Simulation summary

With DFT (r2SCAN), we obtain for Lu₂Ni₈Be₉ in R3̄m, rhombohedral a density of 7.45 g/cm³, a cohesive energy of 4.56 eV/atom and a states at Fermi level of 0.49 per eV per atom.

Calculations on MgBe₂H₆ in C2/c, monoclinic with DFT (r2SCAN) yield a density of 1.03 g/cm³, an energy above competing phases of 17 meV/atom and a cohesive energy of 2.72 eV/atom.

Calculations on KLiF₂ in Cmce, orthorhombic with r2SCAN+rVV10 yield a net moment of 0.00 μB per atom.

Calculations on RbCaAs in P4/nmm, tetragonal with DFT-PBE yield a volume of 35.7 Å³ per atom.

Calculations on RbFe₂F₇ in P4/mmm, tetragonal with r2SCAN+U yield a density of 3.34 g/cm³ and an energy above competing phases of 56 meV/atom.

Calculations on LiMg2MnO4 in P4/mmm with r2SCAN+U yield a volume of 8.9 Å³ per atom.

Calculations on MgBeVN3 in Cc with DFT (r2SCAN) yield a calculated band gap of 2.22 eV.

With r2SCAN+rVV10, we obtain for I-AuBr in I41/amd a volume of 27.6 Å³ per atom. Experiment gives AuBr (I41/amd) a volume of 27.85 Å³/atom (diffraction).

Calculations on antiperovskite FeNi₃N with DFT-PBE yield a net moment of 0.00 μB per atom. Experiment gives (Fe0.25Ni0.75)4N (alloy, γ' perovskite-type, Pm-3m) a saturation moment per atom of 0.678 μB (powder, 80 K, vibrating sample magnetometer).

Calculations on CsInS₂ in I4/mcm, tetragonal with DFT-PBE yield a volume of 31.9 Å³ per atom.

Calculations on Cs₂O in Fd3̄m, cubic with r2SCAN+rVV10 yield a net moment of 0.00 μB per atom.

Calculations on IrPS in Pca2₁, orthorhombic with DFT (r2SCAN) yield an electronic permittivity by r2SCAN of 12.80.

Calculations on CoSiO₃ in C2/c, monoclinic with r2SCAN+U yield a largest atomic moment of 2.64 μB, a magnetisation of 0.00 T and a lead of parallel spins over the best other order of -1 meV per magnetic atom.

With PBE0, we obtain for Cs₂LiLuF₆ in Fm3̄m, cubic a calculated least direct gap of 10.02 eV, a density of 5.42 g/cm³ and an energy above competing phases of 41 meV/atom.

Calculations on Zn2MnS3 in I-4m2 with DFT (r2SCAN) yield a volume of 20.1 Å³ per atom.

With DFT (r2SCAN), we obtain for LuMg₃ in P4̄m2, tetragonal a density of 4.22 g/cm³, an energy above competing phases of 18 meV/atom, a cohesive energy of 2.39 eV/atom and a states at Fermi level of 0.69 per eV per atom.

Calculations on Hg₂S in Pnma, orthorhombic with hybrid DFT (HSE06) yield a calculated least direct gap of 1.35 eV.

Calculations on Li₂FeTe₂ in Ibam, orthorhombic with r2SCAN+rVV10 yield a largest atomic moment of 3.26 μB, a magnetisation of 0.00 T and a lead of parallel spins over the best other order of -54.1 meV per magnetic atom.

Calculations on Cs₃TaTe₄ in I4̄3m, cubic with DFT-PBE yield a density of 4.46 g/cm³, an energy above competing phases of -54 meV/atom and a cohesive energy of 3.32 eV/atom.

Calculations on LuScNiSi₂ in C2/m, monoclinic with DFT (r2SCAN) yield a density of 6.62 g/cm³, an energy above competing phases of 15 meV/atom, a cohesive energy of 5.34 eV/atom and a states at Fermi level of 0.41 per eV per atom.

Calculations on FeO₂ in Pbca, orthorhombic with DFT (r2SCAN) yield a density of 5.41 g/cm³, a cohesive energy of 4.66 eV/atom and a states at Fermi level of 0.074 per eV per atom.

Calculations on Cs₂Cu₂SnSe₄ in C222, orthorhombic with hybrid DFT (HSE06) yield a net moment of 0.00 μB per atom.

With r2SCANh, we obtain for TlInS₂ in Cmc2₁, orthorhombic a volume of 29.0 Å³ per atom. When TlInS2 (P63/mmc) is measured, the volume is 23.43 Å³/atom (diffraction).

With DFT (r2SCAN), we obtain for NaVSe₂ in R3̄m, rhombohedral a density of 4.58 g/cm³, an energy above competing phases of 9 meV/atom and a cohesive energy of 3.84 eV/atom. Experiment gives it a density of 4.63 g/cm³ (type II, NaCrS2 type, 300 K, X-ray density, X-ray diffraction).